Simulation summary

## indium(I) oxide (space group Pn-3m), at a pressure of 2 GPa
PBE+D3(BJ) results
electronic density of states near the Fermi level (within about 0.2 eV): 0.510 states/eV per atom

## Ni4CoSi10 (space group Immm), +1% uniaxial deformation along [001]
GFN1-xTB (tight binding) results
cell volume per atom: 14.6 A^3/atom

## Mo (space group Im-3m), at 6 GPa
CHGNet 0.3.0 (machine-learned potential) results
cell volume per atom: 15.6 A^3/atom
lab value: Mo (Im-3m) at ambient pressure: volume 15.57 Å³/atom (diffraction)

## SnSeS, two-dimensional crystal, +0.75% equibiaxial in-plane strain
LDA results
average nearest-neighbor distance: 2.607 Å
distance between the outermost atomic planes: 3.195 Å
minimum distance from Se to its nearest neighbors: 2.677 Å
maximum distance from Se to its first-shell neighbors: 2.679 Å

## Si7C6Ge (space group Imm2), -0.8% uniaxial strain along [001]
PBE results
cell volume per atom: 11.5 A^3/atom

## T-La2CuO4 (space group I4/mmm), +1.2% biaxial strain in the (110) plane
PBE results
calculated energy gap: 0.00 eV

## SnSiO4 (space group F-43m)
HSE06 results
calculated lowest direct bandgap: 4.407 eV

## Sc2BiAlO6 (space group R3), -1% uniaxial strain along [0001]
PBEsol results
energy relative to the unstrained structure: 0.641 meV per atom
axial stress under uniaxial loading (tensile positive): -1.620 GPa

## indium monobismuthide (space group Pm-3m)
PBE results
E_f: 0.07 eV per atom

## ZnPbO2 (space group P4/nmm), +3% (001) biaxial strain, out-of-plane dimension fixed
LDA results
remark: doubtful: the gap is so narrow that the bands may be inverted
average electron effective mass: 0.24 m0

## Ga8Ca3 (space group Immm)
r²SCAN results
maximum distance from Ca to its first-shell neighbors: 3.417 Å

## Al4CuAu (space group Cccm), +1.2% uniaxial deformation along [100]
PBEsol results
maximum distance from Cu to its first-shell neighbors: 2.648 Å
mean transverse normal strain: -0.429 %